Benchmark for FeSi-type PtGa

Superconducting temperature. Calculations give 0 K with PBEsol+SOC, 0 K with r²SCAN, 0 K with anisotropic Eliashberg theory in PBEsol and 0 K with isotropic Eliashberg theory in PBEsol. Measurements give 1.74 K (B20).

Lattice constant a. Calculations give 4.972 Å with PBE, 4.922 Å with r²SCAN and 4.903 Å with PBEsol. Experiment gives 4.9 Å (FeSi type (B20)) and 4.91 Å (FeSi type, X-ray diffraction).

Melting point. Calculations give 1077 K with r²SCAN. Experiment gives 1104 °C, or 1377 K.

Band gap. Calculations give 0.00 eV with HSE06, 0.00 eV with vdW-DF, 0.00 eV with LDA, 0.00 eV with r²SCAN, 0.00 eV with PBE, 0.00 eV with PBEsol and 0.00 eV with LAK. In the lab it is 0 eV (B20, a metal, no gap).

Formation energy. Calculations give -0.676 eV/atom with r²SCAN, -0.664 eV/atom with PBEsol, -0.656 eV/atom with MACE-MPA-0 (machine-learned potential), -0.674 eV/atom with PET-MAD-S 1.6 (machine-learned potential), -0.665 eV/atom with LDA, -0.627 eV/atom with PBE, -0.653 eV/atom with PET-OMAD-S (machine-learned potential) and -0.7 eV/atom with the RPA on formation and cohesion (on r²SCAN's orbitals). Measurements give -114.6 kJ/mol, or -0.5939 eV/atom (formation enthalpy, 298 K, direct synthesis calorimetry) and -115 kJ/mol, or -0.594 eV per atom (formation enthalpy, give or take 0.024, by direct synthesis calorimetry).